{"formula": "VO2", "sg": "I41/amd", "xc": "r2SCAN+U", "V/N [Å³/atom]": 10.9, "expt.": "VO2 (P21/c): volume 9.79 Å³/atom (diffraction)"}
{"formula": "AuCuAgNaS2", "sg": "P2/c, no. 13", "xc": "HSE06", "V/N [Å³/atom]": 20.3}